Computed values

- AuGaSSe [R3m]: optB88-vdW density of states N(E) averaged over approximately EF ± 0.2 eV 0.486 states/eV per atom
- intermetallic MgPtPd₂ [P4/mmm], (001)-plane biaxial strain: -1%: vdW-DF-cx (remark: without LO-TO splitting) top zone-centre optical mode 293 cm-1
- ordered Ba₀.₈Sr₀.₂Te [R3̄m]: SevenNet-0 (machine-learned potential) atomic volume 42.7 Å3/atom
- CGeSi₂ [P4̄m2], under uniaxial strain of -1% in the [100] direction: HSE06 hybrid DFT atomic volume 14.9 Å3/atom
- intermetallic LiHfIrSn [F4̄3m]: PET-OMat-S (machine-learned potential) wavenumber of the lowest-lying optical phonon at the Brillouin zone centre (negative if imaginary) 138.6 cm-1
- MgBi₂O₆ (magnesium bismuth oxide) [P3̄1m]: r2SCAN meta-GGA ρ 7.714 g cm⁻³, mean nearest-neighbor separation 2.124 Å, unit-cell edge length a 5.451 Å, unit-cell edge length c 4.503 Å, Bi-site bond length averaged over the 6 nearest neighbours 2.118 Å
- BaSrHgSb₂ (barium strontium mercury antimonide) [Cmc2₁]: PBEsol+D3(BJ) formation enthalpy -1.00 eV per atom
- Hf₂TiSe₆ (hafnium titanium selenide) [R3̄]: HSE06+D3(BJ) calculated electronic band gap 0.44 eV
- ordered GeS₀.₂₅Se₁.₇₅ [P3m1]: rVV10 elastic stiffness c33 27.34 GPa, elastic stiffness c44 7.55 GPa, VRH Poisson's ratio 0.327
- BaMn2SbAs [I4mm]: r2SCAN meta-GGA (remark: not the ground state; doubtful: it relaxed to a cell whose proportions differ from the given one's by over 8%) total magnetic moment per atom 1.85 μ_B/atom
- α-O₄Sr₂V [I4/mmm], (001)-plane biaxial strain: +2%: rMS-RPBEl atomic volume 13.8 Å3/atom [observed: unstrained O4Sr2V (I4/mmm): volume = 13.22 Å³/atom (diffraction)]
- AlIn₃P₃Sb [R3m]: HISS calculated lowest direct band-gap energy E_dir 0.574 eV